Gd2(C2O4)(HPO3)2·4H2O (P-1): theory against experiment

### Volume
| source | value | notes |
|---|---|---|
| r²SCAN | 10.66 Å³/atom | calculated |
| expt. | 10.83 Å³/atom | 296 K, diffraction |